First-principles data

Q: What does r²SCAN+rVV10 give for BaIn2P2 (P63/mmc, No. 194)?
A: The volume is 27.7 Å³/atom.
In experiments on BaIn2P2 (P21/m), the volume is 26.92 Å³/atom (90 K, diffraction).

Q: What does r2SCAN give for Cd4SiS6 (Cc, No. 9)?
A: The volume is 23.4 Å³/atom.
When Cd4SiS6 (Cc) is measured, the volume is 22.78 Å³/atom (diffraction).

Task: estimate the r2SCAN result for ZrVSi (P4/nmm, No. 129).
Answer: volume 16.3 Å³/atom
As measured, ZrVSi (P4/nmm) has a volume of 16.41 Å³/atom (diffraction).

Task: estimate the r2SCAN result for UHf3N4 (R-3m, No. 166).
Answer: volume 12.3 Å³/atom

Q: What does r²SCAN+U give for iron tetrapolyvanadate (P21/c, No. 14)?
A: The volume is 14.8 Å³/atom.
Experiment gives it a volume of 14.63 Å³/atom (153 K, diffraction).

Task: estimate the r²SCAN+rVV10 result for PtSb15Si16Te48 (P1, No. 1).
Answer: volume 32.1 Å³/atom

Task: estimate the r²SCAN+rVV10 result for K3DyAs2S8 (C2/c, No. 15).
Answer: volume 26.6 Å³/atom

Task: estimate the r2SCAN result for BaNi2Sb2 (C2/m, No. 12).
Answer: volume 23.2 Å³/atom